Computed values

orthorhombic VTiB2 (space group Pmc2_1, No. 26) by DFT (r2SCAN) => lattice constant a 2.993 Å, lattice constant b 4.455 Å, lattice constant c 5.877 Å, density 5.105 g/cm³, mean distance to the nearest neighbour 2.031 Å, shortest distance from B to its first shell of neighbours 1.785 Å
trigonal Mo2Nb2CN3 (space group P3m1, No. 156), P = 3 GPa by DFT (r2SCAN) => lattice constant a 2.912 Å, lattice constant c 11.47 Å, density 8.508 g/cm³, mean distance to the nearest neighbour 2.175 Å, shortest distance from C to its first shell of neighbours 2.215 Å, longest distance from C to its first shell of neighbours 2.220 Å
monoclinic MoScMg2O6 (space group C2/m, No. 12) by DFT (r2SCAN) => lattice constant a 9.224 Å, lattice constant b 5.569 Å, lattice constant c 5.160 Å, density 4.292 g/cm³, mean distance to the nearest neighbour 1.986 Å, β of the conventional cell 123.5 °
monoclinic NiC2O4 (nickel oxalate) (space group P2_1/c, No. 14) by DFT-PBEsol => lattice constant a 5.268 Å, lattice constant b 4.956 Å, lattice constant c 5.944 Å, density 3.634 g/cm³, mean distance to the nearest neighbour 1.364 Å, β of the conventional cell 120.2 °; vs expt.: b = 5.168 Å (X-ray powder diffraction refinement, on the paper's own axes)
triclinic SnHg2GeAs3P (space group P1, No. 1) by DFT (r2SCAN) => lattice constant a 5.987 Å, lattice constant b 6.009 Å, lattice constant c 7.169 Å, density 6.732 g/cm³, mean distance to the nearest neighbour 2.465 Å
Sn3Ge4Si3 (space group Imm2), +1.5% biaxial strain in the (001) plane by hybrid DFT (HSE06) => lattice constant a 4.215 Å, lattice constant b 4.215 Å, lattice constant c 29.05 Å, density 4.702 g/cm³, mean distance to the nearest neighbour 2.543 Å, shortest distance from Si to its first shell of neighbours 2.481 Å
cubic AlFeRu2 (space group Fm-3m, No. 225), FM configuration by DFT-PBEsol => lattice constant a 5.899 Å, density 9.221 g/cm³, mean distance to the nearest neighbour 2.554 Å
hexagonal Mo2NbSe4Te2 (space group P-6m2, No. 187) by r2SCAN+D3(BJ) => lattice constant a 3.381 Å, lattice constant c 20.93 Å, density 6.859 g/cm³, mean distance to the nearest neighbour 2.623 Å, shortest distance from Te to its first shell of neighbours 2.780 Å, longest distance from Te to its first shell of neighbours 2.780 Å
orthorhombic Si2CP4 (space group Aea2, No. 41) by hybrid DFT (HSE06) => lattice constant a 6.292 Å, lattice constant b 15.76 Å, lattice constant c 5.873 Å, density 2.192 g/cm³, mean distance to the nearest neighbour 1.988 Å, shortest distance from C to its first shell of neighbours 1.626 Å
tetragonal AlIn2Sb3 (space group I4/mmm, No. 139), uniaxial strain ε = -3% along [110] by DFT (r2SCAN) => lattice constant a 4.177 Å, lattice constant c 18.03 Å, density 6.570 g/cm³, mean distance to the nearest neighbour 2.880 Å, shortest distance from In to its first shell of neighbours 2.904 Å, longest distance from In to its first shell of neighbours 3.096 Å
triclinic C16H4Cl4N4 (space group P-1, No. 2), (010) in-plane biaxial strain of +1% by r2SCAN+D3(BJ) => lattice constant a 5.808 Å, lattice constant b 6.057 Å, lattice constant c 10.50 Å, density 1.851 g/cm³, mean distance to the nearest neighbour 1.318 Å, shortest distance from H to its first shell of neighbours 1.081 Å
tetragonal Ni2LaO4 (space group I4_1/a, No. 88) by DFT (r2SCAN) => lattice constant a 5.794 Å, lattice constant c 9.688 Å, density 6.540 g/cm³, mean distance to the nearest neighbour 1.950 Å
C3H12AlN (space group R3m) by HSE06+D3 => lattice constant a 9.161 Å, lattice constant c 6.566 Å, density 0.930 g/cm³, mean distance to the nearest neighbour 1.233 Å, shortest distance from C to its first shell of neighbours 1.090 Å, longest distance from C to its first shell of neighbours 1.093 Å
trigonal Au2Ca2AsSb (space group P3m1, No. 156) by DFT (r2SCAN) => lattice constant a 4.536 Å, lattice constant c 8.074 Å, density 7.743 g/cm³, mean distance to the nearest neighbour 2.823 Å, shortest distance from Sb to its first shell of neighbours 2.641 Å, longest distance from Sb to its first shell of neighbours 2.641 Å
trigonal Ga2Sb4N3P3 (space group P3m1, No. 156) by rVV10 => lattice constant a 3.721 Å, lattice constant c 21.27 Å, density 4.959 g/cm³, mean distance to the nearest neighbour 2.348 Å
Sc4CoRu3C8 (space group I-42m), at 3 GPa by DFT (r2SCAN) => lattice constant a 4.917 Å, lattice constant c 14.65 Å, density 5.983 g/cm³, mean distance to the nearest neighbour 1.766 Å, shortest distance from Ru to its first shell of neighbours 2.109 Å, longest distance from Ru to its first shell of neighbours 2.205 Å